Simulation summary

CsDySe$_2$ (space group P6$_3$/mmc, #194) was studied in HSE06 hybrid DFT (remark: 4f levels left out), where its theoretical minimum vertical gap between the valence and conduction bands equals 3.36 eV.

Within r2SCAN0, cubic perovskite cesium magnesium chloride is found to have a theoretical minimum vertical gap between the valence and conduction bands of 7.09 eV, a density of 3.38 g/cc and a formation energy with respect to competing phases of 26 meV per atom. Experiment gives CsMgCl3 (P63/mmc) a band gap of 8.5 eV. Experiment gives CsMgCl3 (hexagonal, CsNiCl3 type, P63/mmc) a density of 3.09 g/cm³ (single crystal, X-ray density).

RbNa$_2$Au$_3$Sb$_2$ (space group R$\bar{3}$m, #166) was studied in HSE06 hybrid DFT, where its theoretical minimum vertical gap between the valence and conduction bands equals 0.70 eV.

Y$_2$HfO$_5$ (space group Cm, #8) was studied in HSE06 hybrid DFT, where its theoretical minimum vertical gap between the valence and conduction bands equals 4.73 eV, its density equals 6.78 g/cc and its formation energy with respect to competing phases equals 157 meV per atom.